Ti₄SiC₂S [No. 187] by r²SCAN → atomic volume 12.7 A^3/atom
PrFe₂Si₂ [No. 139] by GGA-PBEsol → atomic volume 14.8 A^3/atom; vs measured: volume = 16.21 Å³/atom (diffraction)
GaAlPSb [No. 156] by HSE → computed maximum gap around the Fermi energy 0.207 eV, computed electronic gap between occupied and empty levels 0.207 eV
Hg₃Zn₂SeTe₄ [No. 44], (010) face, 6.6 Å thick film by LDA (remark: doubtful: it includes the strain energy of another functional's geometry) → surface energy σ 0.34 J m-2